Computed values

Within r²SCAN, cesium trichlorostannate in Pnma is found to have a volume of 32.5 Å³/atom. When CsSnCl3 (Pm-3m) is measured, the volume is 33.35 Å³/atom (diffraction).